Computed values

With rigid-ion Morse (force field), we obtain for SnO2 (Fd-3m) (-2.4% uniaxial strain along [110]) a volume of 15 Å³/atom. Measurements on unstrained SnO2 (P42/mnm) find a volume of 11.97 Å³/atom (diffraction).